First-principles data

SCAN0 run on Zn2Pb2S3Te (space group Amm2) finished: calculated E_gap = 1.70 eV
HSE06 run on NbCeO4 (space group C2/c) (remark: doubtful) finished: calculated E_gap = 1.77 eV [experimental value: band gap = 3.25 eV (monoclinic fergusonite, powder, 300 K, diffuse reflectance)]
r2SCAN+D4 run on AlB2Sb3 (space group P63mc) finished: calculated E_gap = 0.00 eV
r2SCAN run on Sc3GeN (space group Pm-3m), under an applied pressure of 6 GPa finished: calculated E_gap = 0.00 eV
HSE06 run on Na2O8IBr (space group I-4m2) finished: calculated E_gap = 4.34 eV
HSE06 run on Mo2As3 (space group C2/m), -1% uniaxial strain along [001] finished: calculated E_gap = 0.00 eV
rSCAN run on L12 FePd3 (space group Pm-3m), spins ferromagnetic finished: calculated E_gap = 0.00 eV [experimental value: FePd3 (Pm-3m): band gap = 0 eV (a metal, no gap)]
PBEsol run on Cs2AuAs (space group Cmcm) finished: calculated E_gap = 0.74 eV
HSE06 run on Bi4Ga4CdSe (space group R3m) finished: calculated E_gap = 0.00 eV
HSE06 run on Zn3CdO4 (space group R-3m), (0001) plane strained biaxially by +2% finished: calculated E_gap = 1.80 eV [experimental value: Zn3CdO4 (alloy, P63mc): band gap = 2.46 eV (film, near-band-edge luminescence)]
RS-DDH run on GaSCl (space group R3m) finished: calculated E_gap = 4.51 eV
HSE06 run on ZnRu4Mo3 (space group R-3m) finished: calculated E_gap = 0.00 eV
HSE12s run on HfPtGe (space group Pnma), +0.5% biaxial strain in the (010) plane finished: calculated E_gap = 0.00 eV
HSE06 run on Zn3Cd2S2Te3 (space group R3m), (0001) plane strained biaxially by -2% finished: calculated E_gap = 0.82 eV
r2SCAN run on Co7Mo (space group Pmmm) finished: calculated E_gap = 0.00 eV
PBEsol+SOC run on MgAu4Ca5 (space group P4/mmm) finished: calculated E_gap = 0.00 eV
HSE06 run on InFeRuTa (space group F-43m) finished: calculated E_gap = 1.16 eV
OFR2 run on Y2TiIrSi2 (space group P-4m2), on the lattice of Y2TiCoSi2 finished: calculated E_gap = 0.00 eV
r2SCAN run on Ti2LaNaO6 (space group P4/mmm), under an applied pressure of 7.5 GPa finished: calculated E_gap = 2.51 eV
HSE06+D3 run on C2H6Cl5SeTa (space group Cmc2_1), +2% biaxial strain in (001), no Poisson relaxation finished: calculated E_gap = 3.35 eV
r2SCAN+rVV10 run on NaC12, 2D sheet finished: calculated E_gap = 0.00 eV
HSE06 run on HgZn2Co3Zr3 (space group Amm2), ordered, space group Pm, 50% unlike pairs finished: calculated E_gap = 0.00 eV
WC run on Zn2Sn3Te5 (space group R-3m) finished: calculated E_gap = 0.00 eV
PBEsol+D3(BJ) run on SeS (space group P1) finished: calculated E_gap = 1.65 eV
HSE06 run on In5Ga2P6As (space group R3m) finished: calculated E_gap = 0.95 eV
HSE06+D3(BJ) run on ZrNb2SeTe5 (space group P3m1) finished: calculated E_gap = 0.00 eV
LDA run on YVO4 (space group I41/amd), -2% biaxial strain in the (100) plane finished: calculated E_gap = 2.96 eV [experimental value: unstrained YVO4 (I41/amd): band gap = 3.8 eV]
HISS+SOC run on Ba2Pt3CuSn4 (space group P-4m2), +4.5% uniaxial strain along [001], other dimensions held finished: calculated E_gap = 0.00 eV
r2SCAN run on Sc2IrNi2Pt (space group C2/c), +3.38% shear strain between [001] and [010] finished: calculated E_gap = 0.00 eV
LDA run on Ga4NP3 (space group P3m1), under an applied pressure of 3 GPa finished: calculated E_gap = 0.00 eV
DSH run on AgHgSI (space group Pmma) finished: calculated E_gap = 2.69 eV
HLE17 run on Pt2K2RbCsTe4 (space group C2), (010) plane strained biaxially by -0.5% finished: calculated E_gap = 1.20 eV